{"compound": "Sc3As2Se", "space_group": "Immm, no. 71", "method": "PBEsol", "average DOS within approximately ±0.2 eV of the Fermi level [states/eV per atom]": 0.306, "shear modulus (VRH average) [GPa]": 60.76, "VRH Young's modulus [GPa]": 149.4, "polycrystalline Poisson's ratio ν (Hill average)": 0.230, "longitudinal sound velocity vl (polycrystalline) [km s⁻¹]": 5.828, "shear sound speed (polycrystalline) [km s⁻¹]": 3.453}
{"compound": "SrZn2AlGe", "space_group": "I4mm, no. 107", "method": "HSE06", "average DOS within approximately ±0.2 eV of the Fermi level [states/eV per atom]": 0.194, "shear modulus (VRH average) [GPa]": 47.38, "VRH Young's modulus [GPa]": 111.4, "C11 [GPa]": 111.1, "C12 [GPa]": 24.02, "C13 [GPa]": 29.41}
{"compound": "Ce3YO", "space_group": "Pm-3m, no. 221", "system": "at 0.5 GPa", "method": "HSE06", "average DOS within approximately ±0.2 eV of the Fermi level [states/eV per atom]": 0.848}
{"compound": "Mg2HfZrAu4", "space_group": "P4/mmm, no. 123", "system": "same cell size and shape as Mg2HfZrRh4", "method": "PBEsol", "average DOS within approximately ±0.2 eV of the Fermi level [states/eV per atom]": 0.420}
{"compound": "IrPt2Sn", "space_group": "P4/mmm, no. 123", "method": "HSE06", "average DOS within approximately ±0.2 eV of the Fermi level [states/eV per atom]": 0.454, "Fermi velocity averaged over the Fermi surface [10⁵ m/s]": 3.842, "shear modulus (VRH average) [GPa]": 102.8, "VRH Young's modulus [GPa]": 271.5, "C11 [GPa]": 370.9, "C12 [GPa]": 195.0}
{"compound": "HgCdSTe", "space_group": "R3m, no. 160", "system": "same cell size and shape as HgZnSTe", "method": "AM05", "average DOS within approximately ±0.2 eV of the Fermi level [states/eV per atom]": 0.052}
{"compound": "HfMoWC2", "space_group": "R3m, no. 160", "method": "LAK", "average DOS within approximately ±0.2 eV of the Fermi level [states/eV per atom]": 0.613}
{"compound": "ScAu5", "space_group": "F-43m, no. 216", "system": "same cell size and shape as YAu5", "method": "PBEsol", "average DOS within approximately ±0.2 eV of the Fermi level [states/eV per atom]": 0.588}
{"compound": "CrCo3", "space_group": "Pm-3m, no. 221", "method": "WC", "average DOS within approximately ±0.2 eV of the Fermi level [states/eV per atom]": 1.457, "Fermi velocity averaged over the Fermi surface [10⁵ m/s]": 2.056}
{"compound": "Ca3Al4Sn2", "space_group": "P-62m, no. 189", "method": "HSE06", "remark": "doubtful", "average DOS within approximately ±0.2 eV of the Fermi level [states/eV per atom]": 0.266}
{"compound": "Sc3O", "space_group": "R-3c", "method": "AM05", "average DOS within approximately ±0.2 eV of the Fermi level [states/eV per atom]": 1.136}
{"compound": "D03 Fe3Ge", "method": "PBEsol", "average DOS within approximately ±0.2 eV of the Fermi level [states/eV per atom]": 0.761, "Fermi velocity averaged over the Fermi surface [10⁵ m/s]": 2.696, "spin polarisation near the Fermi level [%]": -18.69, "maximum local spin moment [μB]": 2.563, "experiment": "Fe3Ge (Pm-3m): ordered moment 2.2 μB (for Fe, magnetization and Mossbauer spectroscopy)"}
{"compound": "Sn7C", "space_group": "Pmm2, no. 25", "system": "uniaxially strained by +1.5% along [001]", "method": "MVS", "average DOS within approximately ±0.2 eV of the Fermi level [states/eV per atom]": 0.086}
{"compound": "ZrAuGe2", "space_group": "P4/mmm, no. 123", "method": "LDA", "remark": "doubtful: the k-mesh, or the interpolation on it, may be too coarse", "average DOS within approximately ±0.2 eV of the Fermi level [states/eV per atom]": 0.405}
{"compound": "BaYPd2P2", "space_group": "P-3m1, no. 164", "method": "LDA", "average DOS within approximately ±0.2 eV of the Fermi level [states/eV per atom]": 0.240}
{"compound": "In2Al2N3Sb", "space_group": "Pm, no. 6", "system": "biaxial ε∥ = -1.5%, (100) plane", "method": "r²SCAN", "average DOS within approximately ±0.2 eV of the Fermi level [states/eV per atom]": 0.141, "mean in-plane stress (negative in compression) [GPa]": -3.196}
{"compound": "LuO3", "space_group": "Cmcm, no. 63", "system": "biaxial ε∥ = -2%, (001) plane", "method": "r²SCAN+rVV10", "average DOS within approximately ±0.2 eV of the Fermi level [states/eV per atom]": 0.826, "strain energy [meV per atom]": 0.102, "mean in-plane stress (negative in compression) [GPa]": -0.540}
{"compound": "TaWMo2", "space_group": "Cmmm", "method": "optPBE-vdW", "average DOS within approximately ±0.2 eV of the Fermi level [states/eV per atom]": 0.448, "Fermi velocity averaged over the Fermi surface [10⁵ m/s]": 7.124}
{"compound": "Al4N3As", "space_group": "R-3m, no. 166", "method": "HSE06", "average DOS within approximately ±0.2 eV of the Fermi level [states/eV per atom]": 0.108}
{"compound": "TiCr3", "space_group": "Immm, no. 71", "method": "LDA", "average DOS within approximately ±0.2 eV of the Fermi level [states/eV per atom]": 0.797, "Fermi velocity averaged over the Fermi surface [10⁵ m/s]": 3.752}
{"compound": "Mo2Si2C", "space_group": "P63/mmc, no. 194", "method": "PBEsol", "average DOS within approximately ±0.2 eV of the Fermi level [states/eV per atom]": 0.464, "shear modulus (VRH average) [GPa]": 72.77, "VRH Young's modulus [GPa]": 194.4, "C11 [GPa]": 243.0, "C12 [GPa]": 133.9, "C13 [GPa]": 160.0}
{"compound": "SrAlAgSn2", "space_group": "I-4m2, no. 119", "method": "PBEsol", "average DOS within approximately ±0.2 eV of the Fermi level [states/eV per atom]": 0.391, "ħω_p (directional average) [eV]": 3.561, "Drude plasma frequency for light polarized in the basal plane [eV]": 3.838, "ħω_p,c [eV]": 2.929, "⟨ρλ⟩ (orientational average) [10⁻¹⁶ Ω m²]": 24.45, "in-plane ρ0 × λ (⊥ c) [10⁻¹⁶ Ω m²]": 21.75}
{"compound": "Mn2P", "space_group": "I4/mcm, no. 140", "method": "PBEsol", "average DOS within approximately ±0.2 eV of the Fermi level [states/eV per atom]": 1.188, "shear modulus (VRH average) [GPa]": 102.0, "VRH Young's modulus [GPa]": 271.5, "C11 [GPa]": 452.2, "C12 [GPa]": 234.9, "C13 [GPa]": 198.9}
{"compound": "NiCoO2", "space_group": "R-3m, no. 166", "method": "r²SCAN-L", "average DOS within approximately ±0.2 eV of the Fermi level [states/eV per atom]": 0.277, "Fermi velocity averaged over the Fermi surface [10⁵ m/s]": 3.158}
{"compound": "Y2ZrN3", "space_group": "P-3m1, no. 164", "system": "at 12 GPa", "method": "PBEsol", "average DOS within approximately ±0.2 eV of the Fermi level [states/eV per atom]": 0.180}
{"compound": "MnCoPtNi", "space_group": "Pmmm, no. 47", "system": "biaxial ε∥ = -1.5%, (001) plane", "method": "r²SCAN", "average DOS within approximately ±0.2 eV of the Fermi level [states/eV per atom]": 0.534, "Fermi velocity averaged over the Fermi surface [10⁵ m/s]": 5.132, "spin polarisation near the Fermi level [%]": -33.07, "maximum local spin moment [μB]": 3.804, "strain energy [meV per atom]": 3.992, "mean in-plane stress (negative in compression) [GPa]": -3.401}
{"compound": "Ir3Si2", "space_group": "P-3m1, no. 164", "method": "HSE06", "average DOS within approximately ±0.2 eV of the Fermi level [states/eV per atom]": 0.177}
{"compound": "Ti2TaC3", "space_group": "P-3m1", "method": "PBEsol", "average DOS within approximately ±0.2 eV of the Fermi level [states/eV per atom]": 0.257}
{"compound": "Co3In2B2", "space_group": "Cmmm", "method": "HSE06", "average DOS within approximately ±0.2 eV of the Fermi level [states/eV per atom]": 0.116, "spin polarisation near the Fermi level [%]": 16.03, "maximum local spin moment [μB]": 1.404}
{"compound": "Cu2GeS3", "space_group": "Imm2, no. 44", "system": "uniaxially strained by +1.2% along [001]", "method": "SOGGA", "average DOS within approximately ±0.2 eV of the Fermi level [states/eV per atom]": 0.080, "strain energy [meV per atom]": 0.406, "uniaxial stress (tension positive) [GPa]": 0.670}
{"compound": "In3NAs2", "space_group": "P3m1", "system": "+2% biaxial strain in the (10-10) plane, other dimensions held", "method": "MS0", "average DOS within approximately ±0.2 eV of the Fermi level [states/eV per atom]": 0.120, "strain energy [meV per atom]": 7.359, "mean in-plane stress (negative in compression) [GPa]": 2.804}
{"compound": "TaWMoRh", "space_group": "P4mm, no. 99", "method": "optB88-vdW", "average DOS within approximately ±0.2 eV of the Fermi level [states/eV per atom]": 0.953, "Fermi velocity averaged over the Fermi surface [10⁵ m/s]": 3.341}